CuPt-ordered InP0.5As0.5, +1% uniaxial deformation along [0001]
functional: DFT-PBE
lattice parameter a: 4.274 angstrom
lattice parameter c: 21.23 angstrom
mass density: 4.977 g/cm^3
mean distance to the closest neighbouring atom: 2.610 angstrom
shortest P–neighbor distance in the first coordination shell: 2.592 angstrom
d_max from P to its first coordination shell: 2.607 angstrom

orthorhombic CaMgF4 (Cmmm), +3.6% uniaxial deformation along [100]
functional: DFT-PBE
lattice parameter a: 7.229 angstrom
b-axis length: 7.131 angstrom
lattice parameter c: 3.270 angstrom
mass density: 2.765 g/cm^3
mean distance to the closest neighbouring atom: 2.091 angstrom
shortest Ca–neighbor distance in the first coordination shell: 2.270 angstrom

orthorhombic MnB3O6 (Ibam)
functional: PBE+U
lattice parameter a: 6.097 angstrom
b-axis length: 8.301 angstrom
lattice parameter c: 7.566 angstrom

CsCl-type YZn, external pressure of 2 GPa
functional: DFT-PBE
lattice parameter a: 3.541 angstrom
mass density: 5.768 g/cm^3
mean distance to the closest neighbouring atom: 3.067 angstrom
shortest Zn–neighbor distance in the first coordination shell: 3.067 angstrom
d_max from Zn to its first coordination shell: 3.067 angstrom
change in cell volume: -3.039 %
experiment: YZn (Pm-3m) at ambient pressure: a = 3.578 Å (diffraction)

monoclinic Si5Ge7 (Cm), external pressure of 3 GPa
functional: DFT-PBEsol
lattice parameter a: 14.48 angstrom
b-axis length: 3.884 angstrom
lattice parameter c: 9.292 angstrom
mass density: 4.291 g/cm^3
mean distance to the closest neighbouring atom: 2.371 angstrom
shortest Si–neighbor distance in the first coordination shell: 2.350 angstrom

trigonal hafnium orthosilicate (P-3m1)
functional: DFT-r2SCAN
lattice parameter a: 5.504 angstrom
lattice parameter c: 10.13 angstrom
mass density: 3.382 g/cm^3
mean distance to the closest neighbouring atom: 1.735 angstrom
experiment: HfSiO4 (hafnon, zircon type, I41/amd): density = 7 g/cm³

monoclinic Ni2Cu3 (C2/m)
functional: DFT-r2SCAN
lattice parameter a: 7.850 angstrom
b-axis length: 3.542 angstrom
lattice parameter c: 5.557 angstrom
mass density: 9.302 g/cm^3
mean distance to the closest neighbouring atom: 2.482 angstrom
lattice angle β of the conventional cell: 134.6 degrees

ferroelectric LiNbO3 (R3c), at 3 GPa
functional: DFT-PBEsol
lattice parameter a: 5.088 angstrom
lattice parameter c: 13.73 angstrom
mass density: 4.783 g/cm^3
mean distance to the closest neighbouring atom: 1.908 angstrom
shortest Li–neighbor distance in the first coordination shell: 2.012 angstrom
d_max from Li to its first coordination shell: 2.219 angstrom
experiment: LiNbO3 (R3c) at ambient pressure: a = 5.148, c = 13.863 Å (297 K), density = 4.63 g/cm³ (single crystal)